Simulation summary

| compound | symmetry | theory | remark | result | measured |
|---|---|---|---|---|---|
| Ta$_4$N$_3$ | I4/mmm, tetragonal | DFT (r2SCAN) | - | crystal density 15.45 g/cm³; average nearest-neighbour interatomic distance 2.166 Å; lattice parameter a 4.380 Å; cell parameter along the c axis 8.578 Å; mean first-shell distance at the Ta site 2.195 Å | - |
| CaLaTi4Ir6 | I4/mmm | DFT (r2SCAN) | - | crystal density 12.51 g/cm³; average nearest-neighbour interatomic distance 2.684 Å; lattice parameter a 4.336 Å; cell parameter along the c axis 21.52 Å; mean separation ⟨d⟩ between calcium and its 12 closest neighbors 3.135 Å; mean separation ⟨d⟩ between lanthanum and its 12 closest neighbors 3.135 Å | - |
| ordered CdBr$_{1.5}$Cl$_{1.5}$ | C2, monoclinic | DFT-PBEsol | - | crystal density 3.354 g/cm³; average nearest-neighbour interatomic distance 2.473 Å; lattice parameter a 12.03 Å; unit-cell edge length b 6.218 Å; cell parameter along the c axis 9.180 Å; β (conventional cell) 124.6 deg | - |
| anti-Ruddlesden–Popper Bi$_2$Ca$_4$O | - | DFT (r2SCAN) | - | crystal density 5.309 g/cm³; average nearest-neighbour interatomic distance 2.714 Å; lattice parameter a 4.744 Å; cell parameter along the c axis 16.52 Å; mean distance between the bismuth site and the 9 closest atoms 3.335 Å | a = 4.719 Å |
| AlScF$_6$ | R$\bar{3}$, rhombohedral | DFT-PBEsol | - | crystal density 2.776 g/cm³; average nearest-neighbour interatomic distance 1.834 Å; lattice parameter a 5.398 Å; cell parameter along the c axis 13.22 Å; mean separation ⟨d⟩ between aluminum and its 6 closest neighbors 1.809 Å; mean separation ⟨d⟩ between scandium and its 6 closest neighbors 2.008 Å | - |
| NiCaC | P4$_2$/mmc, tetragonal | DFT-PBEsol | - | crystal density 3.986 g/cm³; average nearest-neighbour interatomic distance 2.037 Å; lattice parameter a 3.569 Å; cell parameter along the c axis 7.247 Å; mean distance between the carbon site and the 2 closest atoms 1.784 Å | - |
| In$_3$AuSc$_4$ | P4/mmm, tetragonal | DFT (r2SCAN) | - | crystal density 6.984 g/cm³; average nearest-neighbour interatomic distance 3.047 Å; lattice parameter a 4.554 Å; cell parameter along the c axis 8.269 Å; mean distance between the indium site and the 8 closest atoms 3.095 Å | - |
| CdBaF$_4$ | Cmcm, orthorhombic | DFT (r2SCAN) | - | crystal density 4.990 g/cm³; average nearest-neighbour interatomic distance 2.279 Å; lattice parameter a 4.423 Å; unit-cell edge length b 16.47 Å; cell parameter along the c axis 5.953 Å; mean distance between the cadmium site and the 6 closest atoms 2.212 Å | - |
| Zn$_3$Hg$_3$S$_4$Se$_2$ | P3m1, trigonal | DFT (r2SCAN) | - | crystal density 6.312 g/cm³; average nearest-neighbour interatomic distance 2.436 Å; lattice parameter a 4.046 Å; mean distance between the mercury site and the 4 closest atoms 2.551 Å | - |
| CdZn$_5$Te$_6$ | P31m, trigonal | DFT (r2SCAN) | - | crystal density 5.631 g/cm³; average nearest-neighbour interatomic distance 2.660 Å; lattice parameter a 7.559 Å; cell parameter along the c axis 7.181 Å; mean separation ⟨d⟩ between zinc and its 4 closest neighbors 2.653 Å; mean separation ⟨d⟩ between cadmium and its 4 closest neighbors 2.819 Å | - |
| PbTiBa$_2$O$_6$ | Amm2, orthorhombic | hybrid DFT (HSE06) | - | crystal density 7.193 g/cm³; average nearest-neighbour interatomic distance 2.122 Å; lattice parameter a 8.126 Å; unit-cell edge length b 5.930 Å; cell parameter along the c axis 5.995 Å; mean distance between the lead site and the 6 closest atoms 2.129 Å | - |
| ordered FrRb$_2$I$_{0.5}$Br$_{2.5}$ | C2/m, monoclinic | DFT (r2SCAN) | - | crystal density 3.923 g/cm³; average nearest-neighbour interatomic distance 3.533 Å; lattice parameter a 26.51 Å; unit-cell edge length b 5.065 Å; cell parameter along the c axis 8.781 Å; β (conventional cell) 109.3 deg | - |
| Fe$_5$Mo | C2/m, monoclinic | DFT-PBEsol | - | crystal density 8.918 g/cm³; average nearest-neighbour interatomic distance 2.448 Å; lattice parameter a 8.962 Å; unit-cell edge length b 2.890 Å; cell parameter along the c axis 5.691 Å; β (conventional cell) 108.6 deg | - |
| Ag$_3$PS$_2$Te$_2$ | C2, monoclinic | DFT (r2SCAN) | - | crystal density 5.613 g/cm³; average nearest-neighbour interatomic distance 2.385 Å; lattice parameter a 12.39 Å; unit-cell edge length b 5.917 Å; cell parameter along the c axis 6.159 Å; β (conventional cell) 118.0 deg | - |
| LuTi2Al4 | I4/mmm | DFT (r2SCAN) | - | crystal density 5.032 g/cm³; average nearest-neighbour interatomic distance 2.714 Å; lattice parameter a 6.799 Å; cell parameter along the c axis 5.406 Å; mean separation ⟨d⟩ between aluminum and its 9 closest neighbors 2.808 Å | - |
| ordered Mg$_{0.25}$Cd$_{0.75}$Te | R3m, rhombohedral | DFT (r2SCAN) | - | crystal density 5.188 g/cm³; average nearest-neighbour interatomic distance 2.824 Å; lattice parameter a 4.624 Å; cell parameter along the c axis 45.22 Å; mean distance between the tellurium site and the 4 closest atoms 2.830 Å | - |
| AlIn$_2$P$_2$N | Cm, monoclinic | DFT (r2SCAN) | - | crystal density 4.603 g/cm³; average nearest-neighbour interatomic distance 2.154 Å; lattice parameter a 12.61 Å; unit-cell edge length b 3.860 Å; cell parameter along the c axis 5.407 Å; β (conventional cell) 114.3 deg | - |
| AlCuNi$_2$ | P4/mmm, tetragonal | DFT (r2SCAN) | - | crystal density 7.697 g/cm³; average nearest-neighbour interatomic distance 2.477 Å; lattice parameter a 3.673 Å; cell parameter along the c axis 3.325 Å; mean distance between the nickel site and the 12 closest atoms 2.517 Å | - |
| Ga$_7$NP$_3$Bi$_3$ | R3m, rhombohedral | DFT (r2SCAN) | - | crystal density 6.152 g/cm³; average nearest-neighbour interatomic distance 2.362 Å; lattice parameter a 4.012 Å; cell parameter along the c axis 70.97 Å; mean distance between the bismuth site and the 4 closest atoms 2.672 Å | - |
| Ga5N4P | Imm2 | DFT (r2SCAN) | - | crystal density 5.633 g/cm³; average nearest-neighbour interatomic distance 1.989 Å; lattice parameter a 3.311 Å; unit-cell edge length b 16.68 Å; cell parameter along the c axis 4.649 Å; mean distance between the phosphorus site and the 4 closest atoms 2.261 Å | - |
| Pd$_6$VTiSc$_4$ | C2/m, monoclinic | DFT (r2SCAN) | doubtful | crystal density 7.433 g/cm³; average nearest-neighbour interatomic distance 2.734 Å; lattice parameter a 8.967 Å; unit-cell edge length b 6.709 Å; cell parameter along the c axis 7.156 Å; β (conventional cell) 107.8 deg | - |
| TaY$_3$S$_7$ | Cmcm, orthorhombic | DFT (r2SCAN) | - | crystal density 4.377 g/cm³; average nearest-neighbour interatomic distance 2.545 Å; lattice parameter a 8.868 Å; unit-cell edge length b 12.64 Å; cell parameter along the c axis 9.100 Å; mean first-shell distance at the S site 2.615 Å | - |
| SnZnNa$_2$S$_4$ | I$\bar{4}$2m, tetragonal | DFT (r2SCAN) | - | crystal density 3.001 g/cm³; average nearest-neighbour interatomic distance 2.458 Å; lattice parameter a 5.476 Å; cell parameter along the c axis 13.22 Å; mean distance between the sodium site and the 4 closest atoms 2.718 Å | - |
| ordered ZnS$_{0.25}$Se$_{0.5}$Te$_{0.25}$ | P$\bar{4}$m2, tetragonal | DFT (r2SCAN) | - | crystal density 5.166 g/cm³; average nearest-neighbour interatomic distance 2.448 Å; lattice parameter a 4.052 Å; cell parameter along the c axis 11.34 Å; mean distance between the zinc site and the 4 closest atoms 2.475 Å | - |